DFT results

Compound  Space group  System  Functional  Result  experiment
Sb₂Te₃  P2₁/m  -  r2SCAN+D4  G 16 GPa; E-modulus 39 GPa  Sb2Te3 (R-3m): shear modulus 18 GPa (polycrystal, 300 K, resonant ultrasound), Young's modulus 45 GPa (polycrystal, 300 K, resonant ultrasound)
LiTlSe₂  I-42d  -  DFT-r2SCAN  bulk modulus B_0 31 GPa  -
MnTi2O4  Pnnm  -  DFT-r2SCAN  bulk modulus B_0 176 GPa  -
BeSiAs2  P-4m2  interstitial H  r2SCAN, against HSE06's band edges  E_C − E_D 0.57 eV; acceptor energy level E_A measured from the top of the valence band 0.74 eV; distance of the deepest charge transition level from the closer band edge 0.57 eV; H⁺ interstitial formation energy at the valence band edge 1.37 eV  -
Ga2O3  Ia-3  (111) surface  r2SCAN+U  surface energy γ 0.96 J/m2  -
Gd16Si7O36(AsO4)  P1  -  DFT-r2SCAN  bulk modulus B_0 140 GPa  -
Co₄P₃S  Pm  -  r2SCAN+rVV10  E_form -0.42 eV/atom  -
CoRuP₂  Pmc2₁  -  DFT-r2SCAN  ρ 7.39 g/cc; energy above the convex hull of competing phases 25 meV/atom; cohesive energy E_c 5.01 eV/atom; DOS at the Fermi level 0.35 per eV per atom  -